Formula; Space group; System; experimental value; Functional; Remark; Result
Ge₇C; P3m1, No. 156; -; -; GGA-PBEsol; -; "density of states within about 0.2 eV of the Fermi level 0.077 states/eV per atom; shear modulus (Hill average) 49.10 GPa; Young's modulus (Hill average) 121.7 GPa; elastic constant C11 138.8 GPa; elastic constant C12 51.07 GPa; elastic constant C13 33.60 GPa"
Cd5HgS2Se4; P3m1; -; -; GGA-PBEsol; -; formation energy -0.51 eV per atom
Y₂NbTe₂S; P3̄m1, No. 164; at the lattice parameters of Y₂SbTe₂S; -; revPBE; -; density of states within about 0.2 eV of the Fermi level 0.924 states/eV per atom
HfCrN₂; P6̄m2, No. 187; at the lattice parameters of HfTiN₂; -; GGA-PBEsol; without LO-TO splitting; highest zone-center phonon frequency 605 cm⁻¹
SiWSe₅; I4mm, No. 107; -; -; GGA-PBEsol; -; "density 3.478 g/cm³; mean distance to the nearest neighbour 2.414 Å; lattice constant a 6.270 Å; lattice constant c 14.74 Å; mean distance from the Se site to its 2 nearest neighbours 2.538 Å"
FeNi₃AgAl₃; P4mm, No. 99; -; -; PET-OMat-S (machine-learned potential); without LO-TO splitting; highest zone-center phonon frequency 345 cm⁻¹
Ga3AlN2As2; P3m1; at 2.5 GPa; -; GGA-PBE; -; change in volume -2.719 %
NiAl₂; P3̄m1, No. 164; (0001)-plane biaxial strain: +0.5%; -; r²SCAN; -; "lattice constant a 2.784 Å; lattice constant c 6.045 Å; density 4.611 g/cm³; mean distance to the nearest neighbour 2.458 Å; shortest distance from Al to its first shell of neighbours 2.458 Å; longest distance from Al to its first shell of neighbours 2.458 Å"
SnCSi₆; P4̄2m, No. 111; -; -; MACE-MPA-0 (machine-learned potential); -; volume 18.8 Å³ per atom
La₂FeAlO₆; P4/mmm, No. 123; -; -; MACE-MPA-0 (machine-learned potential); -; lowest optical phonon at the zone centre (negative if imaginary) -160.9 cm⁻¹
CrMoN₂; P3̄m1, No. 164; -; -; GGA-PBEsol; -; "density 8.238 g/cm³; mean distance to the nearest neighbour 2.053 Å; lattice constant a 2.766 Å; lattice constant c 5.354 Å; mean distance from the Cr site to its 6 nearest neighbours 2.021 Å"
YLuF₆; P2/m, No. 10; -; -; PBE0; -; theoretical band gap 10.38 eV
Sc₂TlPAs₂; P6̄m2, No. 187; -; -; GGA-PBE; -; density of states within about 0.2 eV of the Fermi level 0.322 states/eV per atom
YPdSb; F4̄3m, No. 216; at the lattice parameters of YNiSb; -; GW (G0W0 from PBE); -; theoretical smallest direct gap 1.580 eV
HfSe₂; -; free-standing 2D crystal, ε_biax = +2% in plane; -; HSE; -; ionization potential 6.17 eV
CdZn₂S₃; P3m1, No. 156; uniaxial [112̄0] strain of +3%; -; Stillinger-Weber (force field); -; volume 21.6 Å³ per atom
HfO2; P3121; -; HfO2 (monoclinic, P21/c): smallest direct gap 5.61 eV (powder, 300 K, diffuse reflectance); HSEsol; -; theoretical smallest direct gap 6.134 eV
PbSnO₂; -; free-standing 2D crystal, uniaxially strained in-plane by +2%, normal to a shortest lattice vector; -; MS2; -; theoretical band gap 2.55 eV
InGa3Al2N6; P-4m2; -1.5% biaxial strain in the (001) plane; -; GGA-PBE; -; volume 11.8 Å³ per atom
CuSr₂CBr; P4/mmm, No. 123; -; -; GGA-PBE; -; density of states within about 0.2 eV of the Fermi level 0.303 states/eV per atom
Y₃GaN₄; Pm3̄m, No. 221; -; -; HSE; -; theoretical band gap 0.00 eV
Au₂PdIn; P3m1, No. 156; -; -; GGA-PBEsol; -; formation energy -0.10 eV per atom
BaSrZr₂O₆; Fm3̄m, No. 225; -; -; PET-OMat-S (machine-learned potential); -; volume 14.9 Å³ per atom
B₂NP; Cm, No. 8; -; -; HSE; -; theoretical band gap 0.00 eV
Tb₂Ni₂Cd; P4/mbm, No. 127; -; -; GGA-PBE; -; formation energy -0.43 eV per atom
In3Al4P5As2; Cm; +1.2% shear strain between [001] and [010]; -; GGA-PBE; -; theoretical smallest direct gap 1.142 eV
TiPtS4; C2/m; on the lattice of ZrPtS4; -; r2SCAN+rVV10; -; hole mass (harmonic mean over directions) 0.920 m_e
Pb₂SnTe₄; Ama2, No. 40; -; -; AM05; -; formation energy -0.22 eV per atom
Pb₂SnTiS₆; Pmm2, No. 25; -; -; r2SCAN+rVV10; doubtful: it includes the strain energy of another functional's geometry; formation energy -0.80 eV per atom
HgMnSe₂; P3m1, No. 156; -; -; GGA-PBEsol; -; net magnetic moment 1.25 μB per atom
PtZrTiS6; -; sheet; -; r²SCAN; doubtful: it includes the strain energy of another functional's geometry; formation energy -1.17 eV per atom
ScAlN2; P3m1; -; -; DFT-LDA; -; theoretical band gap 3.01 eV